(O2)Sb(Cl2)F6 (P-1): theory against experiment

Volume. Calculations give 16.12 Å³/atom with r²SCAN+rVV10. Experiment gives 17.05 Å³/atom (120 K, diffraction).